Computed values

Calculations on a neutral Cl-on-Br antisite in Tl2WCl4Br2 (space group C2/m) (36-atom cell) with DFT-r2SCAN yield an average outward relaxation of the first-neighbor shell around the defect of -0.037 angstrom and a largest atomic shift in the host crystal of 0.064 angstrom.
Calculations on a 2D form of TiZrTaSe6 (space group R3) (1-layer slab) with DFT (LDA) (remark: doubtful: it includes the strain energy of another functional's geometry) yield a ΔH_f of -1.02 eV per atom.
With DFT-PBEsol, we obtain for CsRb2Ag3P2 (space group R-3m) a ΔH_f of -0.33 eV per atom.
With AM05, we obtain for Au substituting for Pt (11-fold site) in Pt2Si (space group P31m) (1 in 18) (remark: doubtful: it includes the strain energy of another functional's geometry) a substitutional energy of 0.56 eV.
With DFT-r2SCAN, we obtain for a Bi-for-Te substitution (Bi_Te) (site 2 of 3) in Zn3SeTe2 (space group Pmm2) (1 of 8 replaced) a lattice parameter along the a axis of 4.168 angstrom, a lattice parameter b of 12.76 angstrom, a cell length c of 6.011 angstrom, a mean dopant–neighbour distance over the 4 closest atoms of 2.680 angstrom and a per-atom volume change ΔV/V_0 of 0.439 %.
Calculations on a neutral missing La atom (V_La) in Ca3La2 (space group R-3m) (35-atom simulation cell) with DFT-HSE06 yield a density of states within about 0.4 eV of the Fermi energy of 1.060 states/eV per atom.
With PET-OMat-S (machine-learned potential), we obtain for an As-for-Ga substitution (As_Ga) in Ta2GaC MAX phase (space group P63/mmc) (1 of 8 replaced) a substitutional energy of 0.22 eV.
With DFT-HSE06, we obtain for a neutral missing Sr atom (V_Sr) in strontium disulfide (space group C2/c) (24-atom simulation cell) (remark: doubtful: the moment doesn't fit the electron count, so bands are partly filled on this k-mesh) a calculated width of the largest electronic gap close to E_F of 1.776 eV, a calculated HOMO-LUMO gap of 0.000 eV, a M_tot per cell of 1.252 μ_B and a maximum local spin moment of 0.151 μ_B. As measured, SrS2 (C2/c) has a band gap of 2.47 eV (nanostructure, diffuse reflectance).